optB88-vdW predicts that Ta₃NbC₄ [I4/mmm] (ε = -2.25% along [100], all other strain components zero) has a mean density of states in a window of roughly ±0.2 eV centred on EF of 0.310 states/eV per atom.

PET-MAD-S 1.6 (machine-learned potential) gives WSe3 [P-421m] a volume per atom of 38.7 A^3/atom.

PET-OMat-S+D3(BJ) (machine-learned potential) gives rock-salt BaTe [Fm3̄m] a G_VRH of 17.01 GPa, a VRH Young's modulus of 43.07 GPa, a C11 of 76.96 GPa, a C12 of 7.57 GPa, a C44 of 10.09 GPa and a ν_VRH of 0.266.

DFT (PBEsol) predicts that a nanosheet of NbWTe₄ has an average nearest-neighbor distance ⟨dNN⟩ of 2.728 Å, a vertical distance between the top and bottom atoms of 3.833 Å, a cell parameter a of 3.535 Å, a lattice constant b of 6.127 Å and a ⟨d⟩ from the Te site to its 3 NNs of 2.752 Å.

DFT (PBEsol) predicts that a nanosheet of GeBiSbTe₄ (remark: doubtful) has an ionization potential of 4.66 eV.

WC predicts that Ta6CN2 [P312] has a mean density of states in a window of roughly ±0.2 eV centred on EF of 0.300 states/eV per atom.

GW (G₀W₀@LDA) predicts that 2H-WTe₂ has a theoretical VBM–CBM gap of 1.13 eV. In the lab, WTe2 (1T' monolayer, Pmn21) shows a band gap of 0.06 eV (monolayer, film, doped, ARPES).

DFT (PBE) gives a sheet of Ge2PBr (-1.2% uniaxial strain along a shortest lattice vector) an in-plane transverse strain of 0.379 %.

DFT (PBEsol) gives GeSi₃C₃Sn [P3m1] (+1% [11̄00] uniaxial strain) a volume per atom of 14.0 A^3/atom.

DFT (PBEsol) gives a nanosheet of WMo₃SeTe₇ (isotropic in-plane strain of +1.5%) (remark: doubtful) an E_vac − EF of 4.59 eV.

HSEsol gives a sheet of NdLaI4 a theoretical VBM–CBM gap of 0.00 eV.

r2SCAN meta-GGA predicts that HfTiNb₂Si₄ [Pm] ((100) in-plane biaxial strain of +0.75%) has a volume per atom of 15.7 A^3/atom.

PET-MAD-S 1.6 (machine-learned potential) gives Hg2Mg4Se3Te3 [P3m1] a volume per atom of 30.7 A^3/atom.

DFT (PBE) predicts that TiZrO₄ [P2₁] (lattice parameters set to HfZrO₄ values) has an average nearest-neighbor distance ⟨dNN⟩ of 1.959 Å and a ⟨d⟩ from the Ti site to its 7 NNs of 2.139 Å.

DFT (PBE) predicts that LiCuS [P6₃/mmc] ((0001) in-plane biaxial strain of +3%) (remark: doubtful) has a mean high-frequency relative permittivity of 9.071 and a direction-averaged n(0) of 3.012.

DFT (PBEsol) predicts that β-Si₃N₄ (starting from the P63/m structure) has a volume per atom of 10.5 A^3/atom. When it is measured, the volume is 10.39 Å³/atom (200 K, diffraction).

DFT (PBE) gives VO₂(R) (initial structure: rutile) a volume per atom of 10.0 A^3/atom. When VO2 (P42/mnm) is measured, the volume is 9.77 Å³/atom (diffraction).

DFT (PBEsol) predicts that GaN has a theoretical VBM–CBM gap of 1.67 eV. In the lab, it shows a band gap of 3.4 eV (hexagonal).

PET-OMAD-S+D3(BJ) (machine-learned potential) predicts that YInAl2N4 [R3m] has a bulk modulus K of 200 GPa.

DFT (PBEsol) predicts that Ba₂FeNbO₆ [P4/mmm] (starting from the P4/mmm structure) (remark: not the ground state) has a volume per atom of 13.0 A^3/atom.

r2SCAN meta-GGA gives cubic BaTiO3 [Pm-3m] a theoretical VBM–CBM gap of 2.22 eV. In the lab, BaTiO3 (Pm-3m) shows a band gap of 3.41 eV (thermal gap from high-temperature equilibrium conductivity (above 600 C), conductivity minimum vs PO2).

r2SCAN meta-GGA predicts that HfSnO₄ [P2₁/c] has an E_form of -2.87 eV per atom.

DFT (PBEsol) predicts that rutile-type CaBr2 [P42/mnm] (+1% uniaxial strain along [110]) has a hole effective mass (harmonic mean over directions) of 1.640 mₑ, a strain energy of 0.421 meV atom⁻¹ and a stress along the uniaxial loading direction (positive for tension) of 0.456 GPa.

DFT (PBEsol) predicts that Ba₂SrSn₃O₉ [P4/mmm] ((001)-plane biaxial strain: +3%, cell clamped out of plane) (remark: doubtful) has a strain energy of 25.15 meV atom⁻¹.